Within r²SCAN, Ag2Te [No. 19] is found to have a cell volume per atom of 23.3 Å³ per atom. Experiment gives Ag2Te (P21/c) a volume of 22.61 Å³/atom (diffraction).
PdRu3Zr2Si3 [No. 38] was studied in GGA-PBEsol, where its incompressibility equals 213 GPa.